First-principles data

hybrid DFT (HSE06) run on thallium strontium fluoride TlSrF3 [R3c] finished: calculated E_g^dir = 5.50 eV, calculated band gap with SOC = 5.32 eV, calculated smallest direct gap including spin–orbit coupling (SOC) = 5.32 eV
hybrid DFT (HSE06) run on C10H22Br2N2 [C2/c] finished: calculated E_g^dir = 6.30 eV, calculated band gap with SOC = 6.16 eV
hybrid DFT (HSE06) run on CdMg2S2Se [Cmc2_1] finished: calculated E_g^dir = 3.44 eV, calculated band gap with SOC = 3.38 eV
hybrid DFT (HSE06) run on lithium ruthenium hydride Li4RuH6 [R-3c] finished: calculated E_g^dir = 3.86 eV, calculated band gap with SOC = 3.78 eV
r2SCAN+rVV10 run on magnesium aluminum selenide Mg3Al2Se6 [R3] finished: calculated E_g^dir = 2.77 eV
hybrid DFT (HSE06) run on zirconium tungstate [P-3m1] finished: calculated E_g^dir = 5.10 eV, calculated band gap with SOC = 4.97 eV, calculated smallest direct gap including spin–orbit coupling (SOC) = 4.97 eV; vs experiment: ZrW2O8 (P213): optical gap 4.0 eV (at an unstated temperature); ZrW2O8 (P213): band gap 4.0 eV (powder)
hybrid DFT (HSE06) run on copper gold gallium sulfide CuAuGa2S4 [I-4] finished: calculated E_g^dir = 1.63 eV, calculated band gap with SOC = 1.59 eV, calculated smallest direct gap including spin–orbit coupling (SOC) = 1.59 eV
hybrid DFT (HSE06) run on AcGaWO6 [P312] finished: calculated E_g^dir = 4.26 eV, calculated band gap with SOC = 3.99 eV, calculated smallest direct gap including spin–orbit coupling (SOC) = 4.11 eV